{"formula": "AlGa2N3", "sg": "P3m1", "experimental value": "AlGa2N3 (alloy, P63mc): band gap 4.09 eV (film, photoluminescence peak)", "xc": "PBE0@PBE", "computed Eg (direct) [eV]": 4.292}
{"formula": "α-dipotassium carbonate", "xc": "HSE06@PBE", "computed Eg (direct) [eV]": 5.309}
{"formula": "hexagonal lanthanum chloride", "case": "-2.4% biaxial strain in the (0001) plane, other dimensions held", "experimental value": "unstrained LaCl3 (P63/m): band gap 7.0 eV", "xc": "DFT (PBE)", "computed Eg (direct) [eV]": 3.974}
{"formula": "GeSiC2", "sg": "P-6m2", "xc": "PBE+D3(BJ)", "computed Eg (direct) [eV]": 0.435}
{"formula": "SnMgS2", "sg": "P4mm", "xc": "r2SCAN meta-GGA", "computed Eg (direct) [eV]": 1.500}
{"formula": "SnGeTi2O8", "sg": "Pmmm", "xc": "HSE06 hybrid DFT", "computed Eg (direct) [eV]": 3.055}
{"formula": "SnPbRb2Br6", "sg": "P4/m", "case": "at 4 GPa", "xc": "DFT-LDA", "computed Eg (direct) [eV]": 0.317}
{"formula": "Cu2InGaO4", "sg": "P-3m1", "case": "-2.4% biaxial strain in the (0001) plane", "xc": "r2SCAN+rVV10", "computed Eg (direct) [eV]": 1.302}
{"formula": "ordered Cd0.5Zn0.5Se", "sg": "P3m1", "case": "+4.5% shear strain between [1-100] and [0001]", "experimental value": "unstrained Cd0.5Zn0.5Se (alloy, F-43m): band gap 2.1 eV (experimental value quoted from Adachi's 2009 compilation)", "xc": "HSE06@PBE", "computed Eg (direct) [eV]": 1.577}
{"formula": "Ba2ZrTiO6", "sg": "Pmm2", "case": "-1% biaxial strain in the (001) plane", "xc": "DFT (PBE)", "computed Eg (direct) [eV]": 2.786}
{"formula": "AlGaAg2O4", "sg": "P-6m2", "case": "-0.8% biaxial strain in the (10-10) plane", "xc": "DFT (PBE)", "computed Eg (direct) [eV]": 2.000}
{"formula": "Zr2SrBaO6", "sg": "P4/mmm", "xc": "PBE0", "computed Eg (direct) [eV]": 5.843}
{"formula": "Mo3WS6Se2", "sg": "P3m1", "case": "+1% biaxial strain in the (0001) plane", "xc": "GFN1-xTB (tight binding)", "remark": "doubtful: it relaxed to a cell whose proportions differ from the given one's by over 8%", "computed Eg (direct) [eV]": 0.224}
{"formula": "Al2YLaO6", "sg": "I-42m", "case": "-0.8% uniaxial strain along [100]", "xc": "PBE+rVV10L", "computed Eg (direct) [eV]": 3.609}
{"formula": "rhombohedral molybdenum disulphide", "case": "-1% biaxial strain in the (0001) plane", "xc": "DFT (PBE)", "computed Eg (direct) [eV]": 1.910}
{"formula": "ScGe2SbTe5", "sg": "P3m1", "case": "-0.8% biaxial strain in the (0001) plane", "xc": "B3LYP", "remark": "doubtful: the step to a band edge, which was taken from another method's bands, may not hold here", "computed Eg (direct) [eV]": 1.141}